Simulation summary

compound  case  experimental value  method  atomic volume [Å^3/atom]
ζ′-Au$_5$Sn  -1.5% equibiaxial strain in (0001)  unstrained Au5Sn (R32): volume 17.88 Å³/atom (diffraction)  hybrid DFT (HSE06)  18